Calculated properties

Crystal; Space group; System; Functional; Volume [Å³/atom]; measured
lanthanum fluorosulfide; No. 187; -; r2SCAN; 19.8; LaSF (P4/nmm): volume = 18.96 Å³/atom (diffraction)
Hg₅MgS₄Te₂; No. 156; -; MACE-MPA-0 (machine-learned potential); 29.5; -
CaSrMgMoO₆; No. 216; -; r²SCAN+D3(BJ); 11.9; -
Al4GaPAs4; R3m; -; GFN1-xTB (tight binding); 21.9; -
CaInGaTe₂S₂; No. 1; -; PBEsol; 28.6; -
V3B4; Immm; +2% uniaxial strain along [100]; HSE06; 8.4; unstrained V3B4 (Immm): volume = 8.62 Å³/atom (295 K, diffraction)
Al₂Se₅; No. 12; -2% uniaxial strain parallel to [010]; HSE06+D3(BJ); 23.0; -
TaAl2; Cmcm; -; r2SCAN; 16.2; -